r²SCAN+rVV10 run on iridium ditelluride contact to 1L-PtSe2 finished: change in vacuum level upon adsorption of the 2D material = -0.066 eV
r2SCAN run on GeIrS (P2_1/c) finished: Ir quadrupolar coupling magnitude = 335 MHz, highest nuclear quadrupole resonance frequency of iridium = 170 MHz
r2SCAN run on NpOsPN (P4/nmm), Os-189 Moessbauer spectrometry finished: quadrupole coupling eQV_zz at the Os site = 18.18 mm/s, Os-site V_zz = 25.5 ×10²¹ V/m², EFG asymmetry (Os) = 0.00
r²SCAN+rVV10 run on Au2GeS3 (Cmc2_1) finished: upper bound on the ideal switching field = 43.9 MV/cm
r2SCAN run on CoPd12Cu3 (P4/mmm) finished: average volume of cobalt atoms by Bader partitioning = 10.9 Å³, average volume of palladium atoms by Bader partitioning = 15.2 Å³, average volume of copper atoms by Bader partitioning = 11.2 Å³
r²SCAN with spin–orbit coupling run on HfMnIn5 (P4/mmm) finished: local orbital moment on Mn for spin quantisation along the c axis = 0.012 μB, orbital moment of Mn for a-axis magnetisation = 0.040 μB
r2SCAN run on m-HfO2, O-H pair (O_i–H_i) finished: metastable E(+1/0) - E_VBM = 1.55 eV, metastable E(0/-1) - E_VBM = 0.95 eV, metastable E(-2/-3) - E_VBM = 2.64 eV
r²SCAN with spin–orbit coupling run on Hf2MoFe3 (R-3m) finished: local orbital moment on Hf for spin quantisation along the c axis = -0.015 μB, local orbital moment on Fe for spin quantisation along the c axis = 0.044 μB, orbital moment of Hf for a-axis magnetisation = -0.013 μB
HSE06 run on monoclinic ZrO2, zirconium–oxygen divacancy (V_Zr–V_O) finished: E_CBM - E(-2/-3) = 0.30 eV
r2SCAN run on Sc3RuPt2Ge3 (Amm2) finished: Ru-site V_zz = -1.10 ×10²¹ V/m², Ru quadrupolar coupling magnitude = 12.2 MHz, highest nuclear quadrupole resonance frequency of ruthenium = 3.36 MHz, Pt-site V_zz = -7.65 ×10²¹ V/m², EFG asymmetry (Pt) = 0.29
r²SCAN with spin–orbit coupling run on Ni8RuRh2 (C2/m) finished: orbital moment μ_L of Ru with magnetisation parallel to [4 0 −1] = 0.049 μB, orbital moment μ_L of Rh with magnetisation parallel to [4 0 −1] = 0.050 μB, m_orb(Ru) for M ∥ b = 0.044 μB, m_orb(Rh) for M ∥ b = 0.055 μB
r2SCAN run on Hf3Ni2Au3 (P-62m), Au-197 Moessbauer spectrometry finished: Au quadrupole splitting = 3.25 mm/s, Au-site V_zz = 29.2 ×10²¹ V/m², EFG asymmetry (Au) = 0.55
r2SCAN run on 4Hc-TaSe2 (P6_3mc) finished: paramagnetic Curie temperature θ_p = 281 K
r²SCAN+D4 run on Li (Im-3m) finished: longitudinal wave velocity v_l = 5.90 km/s, shear sound velocity = 2.87 km/s, Θ_D = 312 K; vs measured: longitudinal speed of sound = 5.48 km/s (polycrystal, 295 K, ultrasonic pulse-echo), transverse speed of sound = 2.3 km/s (polycrystal, 295 K, ultrasonic pulse-echo), Debye temperature = 352 K (0 K, calorimetric)
r²SCAN with spin–orbit coupling run on V2CrGe6 (C222) finished: local orbital moment on Cr for spin quantisation along the c axis = -0.002 μB, m_orb(Cr) for M ∥ b = 0.002 μB
r²SCAN+rVV10 run on La3IrAs (Cmcm) finished: Ir-site V_zz = -9.35 ×10²¹ V/m², EFG asymmetry (Ir) = 0.55, Ir quadrupolar coupling magnitude = 184 MHz, highest nuclear quadrupole resonance frequency of iridium = 96.8 MHz
r2SCAN run on Cu2GaAlSe2S2 (C2) finished: one-dimensional r.m.s. amplitude of vibration of copper atoms at 0 K = 0.053 angstrom, one-dimensional r.m.s. amplitude of vibration of gallium atoms at 0 K = 0.043 angstrom, one-dimensional r.m.s. amplitude of vibration of aluminum atoms at 0 K = 0.051 angstrom, one-dimensional r.m.s. amplitude of vibration of selenium atoms at 0 K = 0.041 angstrom, one-dimensional r.m.s. amplitude of vibration of sulfur atoms at 0 K = 0.049 angstrom
r2SCAN run on beta-Ga2O3 (C2/m), Zr on Ga's site next to a vacancy of O (remark: Zr_Ga–v_O(+2) is lower with its parts further apart) finished: metastable E(+2/+1) - E_VBM = 0.97 eV
r2SCAN run on Y2Ni4AuGe3 (P-4m2) finished: Au-site V_zz = 0.29 ×10²¹ V/m², EFG asymmetry (Au) = 0.00, Au quadrupolar coupling magnitude = 3.84 MHz, highest nuclear quadrupole resonance frequency of gold = 1.92 MHz
r²SCAN with spin–orbit coupling run on Sc3MnGa3Si2 (P-62m) finished: local orbital moment on Mn for spin quantisation along the c axis = 0.024 μB, orbital moment of Mn for a-axis magnetisation = 0.017 μB
HSE06 run on CeCoF6 (R-3m) finished: maximum absolute local magnetic moment on Co (atomic-sphere integration) = 2.65 μB
r2SCAN run on Y2FeAu (P4/mmm) finished: Au-site V_zz = -18.4 ×10²¹ V/m², EFG asymmetry (Au) = 0.00, Au quadrupolar coupling magnitude = 243 MHz
r²SCAN+rVV10 run on Mn2Ga2Se5 (P-3m1) finished: one-dimensional r.m.s. amplitude of vibration of gallium atoms at 298 K = 0.104 angstrom
HSE06 with spin–orbit coupling run on Sr2Zn2As3 (C2/m) finished: S (undoped, highest-σ direction, 300 K) = -9 μV/K, Seebeck coefficient S of the undoped material at 300 K along the axis of second-highest conductivity = -559 μV/K